At the r²SCAN+rVV10 level, CsZnCl3 [Pm-3m] shows an average volume per atom of 25 A^3/atom. According to GGA-PBE, Ti2NCl2 [P-3m1] has an average volume per atom of 17 A^3/atom. According to GGA-PBE, RbZnP [P63/mmc] has an average volume per atom of 27 A^3/atom. When Tl3TaS4 (I-43m) is measured, the volume is 28.20 Å³/atom (diffraction). According to GGA-PBE, Tl3TaS4 [I-43m] has an average volume per atom of 30 A^3/atom.